Simulation summary

Task: estimate the TPSS result for tetragonal LaO₄V (under 3 GPa pressure).
Answer: calculated minimum direct energy gap 3.072 eV

Task: estimate the PET-OMat-S (machine-learned potential) result for RhRuZnZr [F-43m].
Answer: bulk modulus B0 167 GPa

Task: estimate the r²SCAN+SOC result for MgPtSc [Cmcm].
Answer: formation enthalpy -0.9 eV per atom

Task: estimate the r²SCAN result for AlGaP₂ [P3m1] (ε_[11-20] = +2%, uniaxial).
Answer: strain energy 3.489 meV per atom and σ (uniaxial, tension positive) 2.773 GPa

Task: estimate the HSE06 result for C₂NNbW₂ [Amm2].
Answer: lowest zone-center optical phonon frequency (negative if imaginary) 202.1 cm^-1

Task: estimate the rev-vdW-DF2 result for GeSi₇Sn₂ [Imm2].
Answer: formation enthalpy 0.1 eV per atom

Q: What does r²SCAN give for MgNb₂O₆ [P2₁/c]?
A: The lowest zone-center optical phonon frequency (negative if imaginary) is 76.63 cm^-1, the ⟨ε∞⟩ is 4.698 and the static refractive index n(0) averaged over directions is 2.167.

Q: What does r²SCAN give for PtRb₂ [Fm-3m] (remark: without LO-TO splitting)?
A: The top zone-centre optical mode is 76 cm^-1.

Q: What does SevenNet-l3i5+D3(BJ) (machine-learned potential) give for InSeI [C2/m] (remark: doubtful: it relaxed to a cell whose proportions differ from the given one's by over 8%)?
A: The volume is 34 Å³ per atom.
Experiment gives InSeI (I41/a) a volume of 36.45 Å³/atom (diffraction).

Q: What does r²SCAN give for Cu₂HgS₄Si [Pc]?
A: The volume is 19 Å³ per atom.

Task: estimate the TASK result for H₄In₃Se₄Tl [P1] (in the TlIn₃H₄S₄ lattice).
Answer: calculated minimum direct energy gap 2.460 eV

Task: estimate the r²SCAN result for Ag₂Bi₂K₂NaRb [Pm].
Answer: formation enthalpy -0.4 eV per atom

Q: What does vdW-DF3-opt2 give for CoO₂Pt delafossite (under 10 GPa pressure)?
A: The DOS near EF (about ±0.2 eV) is 0.140 states/eV per atom.

Q: What does HISS give for Fe6AlGe [P4/mmm] (remark: doubtful: it relaxed to a cell whose proportions differ from the given one's by over 8%)?
A: The calculated electronic band gap is 0.0 eV.

Task: estimate the AM05 result for AlCNSi [P3m1] (-2.4% strain along [11-20], no Poisson relaxation).
Answer: calculated minimum direct energy gap 4.169 eV

Task: estimate the HSE06 result for Ag₂GeSTe₂ [Cmc2₁].
Answer: calculated electronic band gap 0.7 eV

Q: What does HSE06 give for L12 Pd₃Pt (under biaxial strain of -2% in the (001) plane)?
A: The volume is 15 Å³ per atom.

Q: What does r²SCAN give for AlCoCu₂ [Pmmm]?
A: The calculated electronic band gap is 0.0 eV.

Task: estimate the PET-OMAD-S (machine-learned potential) result for C₂NTi₃ [Immm].
Answer: volume 10 Å³ per atom

Q: What does PET-OMAD-S (machine-learned potential) give for CsRbHgGeSe4 [I-4]?
A: The formation enthalpy is -0.7 eV per atom.

Task: estimate the MS2 result for VFe2Ga [Fm-3m].
Answer: calculated minimum direct energy gap 1.020 eV

Task: estimate the BLYP result for AsOYZn [R-3m].
Answer: CBM effective mass 0.79 m₀

Q: What does HSE06 give for AlAs₄GaIn₄P₂ [Cm] (under biaxial strain of +1.5% in the (001) plane)?
A: The cell parameter a is 22.02 Å, the unit-cell parameter b is 4.232 Å, the cell length c is 7.182 Å, the crystal density is 4.841 g/cc, the mean nearest-neighbour (NN) spacing is 2.527 Å and the shortest As nearest-neighbour distance is 2.471 Å.

Task: estimate the PBEsol result for Pt₅Sn₂ [P4/mmm].
Answer: formation enthalpy -0.4 eV per atom